CoGa2Se4 (space group I-42m), -0.75% biaxial strain in the (001) plane
functional: LDA
remark: doubtful: the gap is so narrow that the bands may be crossed or inverted
theoretical energy band gap: 0.1 eV

ordered SnS₀.₇₅Se₀.₂₅ (space group Pmmm)
functional: r2SCAN+SOC
remark: doubtful: the gap is so narrow that the bands may be crossed or inverted
theoretical energy band gap: 0.1 eV
experimental value: SnS0.75Se0.25 (alloy, orthorhombic, Pnma): smallest direct gap 1.2 eV (film, UV-Vis transmission)

Y₂SnSe₄ (space group C2/m)
functional: vdW-DF3-opt1
theoretical energy band gap: 0.8 eV

K5H4F (space group C2/m)
functional: HSE06
theoretical energy band gap: 4.9 eV

NaBeAs (space group P6̄m2)
functional: LDA
theoretical energy band gap: 0.4 eV

Be₃ZnSe₄ (space group P4̄3m)
functional: LDA+SOC
theoretical energy band gap: 2.4 eV

Ge₂Bi₂Te₅ (space group R3m)
functional: rVV10
theoretical energy band gap: 0.3 eV

Ta2TiSi3C6 (space group P3m1)
functional: HSE06
theoretical energy band gap: 0.0 eV